Calculated properties

| crystal | symmetry | system | method | mean atomic volume [Å³ per atom] | observed |
|---|---|---|---|---|---|
| hafnium tin oxide HfSn3O8 | P2 | - | PBEsol | 12 | - |
| GeSe2 | Fdd2 | -1.2% biaxial strain in the (100) plane | PET-OMat-S+D3(BJ) (machine-learned potential) | 28 | - |
| C3Si | Pmma | - | rSCAN | 8 | - |
| C4H10N2O4 | P212121 | at 4 GPa | r2SCAN+rVV10 | 7 | C4H10N2O4 (P212121) at ambient pressure: volume = 8.11 Å³/atom (diffraction) |
| Cs4KCuO2Te | P4/mmm | - | SCAN+rVV10 | 35 | - |
| TiSHCl | R3m | -0.8% biaxial strain in the (0001) plane | HSE06+D3 | 14 | - |
| yttrium indium gallium nitride Y2InGa2N5 | I4mm | - | OFR2 | 12 | - |
| V2ReS6 | Cm | -1.5% uniaxial strain along [010] | r2SCAN+D3(BJ) | 17 | - |
| Hf5Co | Cmmm | - | MACE-MPA-0 (machine-learned potential) | 20 | - |
| C4H20B4Br2N2O6 | P-1 | at 3 GPa | MACE-MPA-0+D3(BJ) (machine-learned potential) | 9 | - |
| In3GaP3Sb | Cm | +1.5% uniaxial strain along [010] | PBEsol | 26 | - |
| SiGeSb2Se6 | R-3 | R-3 order with 0% unlike pairs | BEEF-vdW | 30 | - |
| CdPb3SSe3 | Imm2 | Imm2 order with 50% unlike pairs | r²SCAN | 28 | - |
| WC-type RuB | - | - | LDA | 10 | - |
| antifluorite Li2Te | - | - | r²SCAN | 23 | volume = 22.93 Å³/atom (diffraction) |
| MgPd5Al4 intermetallic | P4/mmm | -1% biaxial strain in the (100) plane | PET-OMAD-S (machine-learned potential) | 14 | - |